We ran PBE on SnGeSi (Imm2) (-0.8% biaxial strain in the (100) plane) and found that its cell volume per atom is 26.2 Å^3/atom.
We ran r2SCAN on ordered Hg0.25Zn0.75S (Pm) (biaxially strained by +2% in the (010) plane) and found that its cell volume per atom is 21.5 Å^3/atom.
When ordered MgGa0.5Al1.5O4 (C2/m) (biaxially strained by -1.6% in the (100) plane) is calculated with MACE-MPA-0 (machine-learned potential), the cell volume per atom is 9.7 Å^3/atom.
When cubic Laves phase HfZn2 is calculated with PET-MAD-S 1.6 (machine-learned potential), the cell volume per atom is 15.9 Å^3/atom. In experiments on it, the volume is 16.34 Å³/atom (diffraction).
We ran PBE on ordered Sn0.5Ge0.5 (P6_3mc) and found that its cell volume per atom is 30.0 Å^3/atom.
When Cs2SnBr3I3 (R3m) is calculated with PET-MAD-S 1.6 (machine-learned potential), the cell volume per atom is 41.1 Å^3/atom.
When PbGeF8 (C2/m) is calculated with r2SCAN+rVV10, the cell volume per atom is 12.6 Å^3/atom.
When SiGa (Fm-3m) is calculated with r2SCAN, the cell volume per atom is 17.5 Å^3/atom.